First-principles data

- RbZn₂BO₃Br₂ (R32), neutral vacant B site (Va_B), 36-atom simulation cell: r2SCAN0 computed widest gap near the Fermi level 4.346 eV, computed gap between filled and empty levels 4.346 eV, net spin moment of the cell 3 μB, largest spin moment on one atom 0.892 μB [measured: undoped RbZn2BO3Br2 (R32): optical gap 5.79 eV (UV absorption edge)]
- gallium aluminum sulfide (GaAlS₃) (Cmc2₁), neutral vacant S site (Va_S) (next to 3 Al and 1 Ga), 30-atom simulation cell: DD-RSH-CAM computed widest gap near the Fermi level 3.398 eV, computed gap between filled and empty levels 3.398 eV
- magnesium phosphide (MgP₂) (P4₃2₁2): LDA computed widest gap near the Fermi level 1.385 eV, computed gap between filled and empty levels 1.385 eV
- post-titanite CaGe₂O₅, Ge-site Zn (Zn_Ge) (6-fold site), 1 out of 8: r2SCANh computed widest gap near the Fermi level 2.978 eV, computed gap between filled and empty levels 0.627 eV, net spin moment of the cell 2 μB, largest spin moment on one atom 0.452 μB
- Sn₈Ge₂S₉Se (P1): HSE06 (remark: doubtful: the k-points may have missed a band edge, or a crossing of bands) computed widest gap near the Fermi level 0.232 eV, computed gap between filled and empty levels 0.232 eV
- SrCaZnPAs (Cmc2₁), Zn-site Cd (Cd_Zn), 1 out of 6: PBEsol computed widest gap near the Fermi level 0.692 eV, computed gap between filled and empty levels 0.692 eV
- lithium gold nitride (Li₇AuN₂) (Cmmm): LC-ωPBE computed widest gap near the Fermi level 3.620 eV, computed gap between filled and empty levels 3.620 eV
- CsHPtF₆ (C2): GAM computed widest gap near the Fermi level 2.237 eV, computed gap between filled and empty levels 2.237 eV
- MgTl2SnS4 (I-42m), Ti substituting for Sn, 1 in 4: DD-PBE0 computed widest gap near the Fermi level 1.776 eV, computed gap between filled and empty levels 1.776 eV
- cadmium mercury zinc selenide (Cd₂HgZnSe₄) (Amm2), neutral vacant Se site (Va_Se) (next to 2 Cd and 2 Zn), 32-atom simulation cell: HISS computed widest gap near the Fermi level 1.536 eV, computed gap between filled and empty levels 1.536 eV
- Zn₆S₃Se₂Te (C222), neutral vacant S site (Va_S) (site 1 of 2), 24-atom simulation cell: DD-RSH-CAM computed widest gap near the Fermi level 2.697 eV, computed gap between filled and empty levels 2.697 eV
- sodium vanadium fluoride (NaVF₄) (P2₁/c): HSE06 (remark: doubtful) computed widest gap near the Fermi level 3.196 eV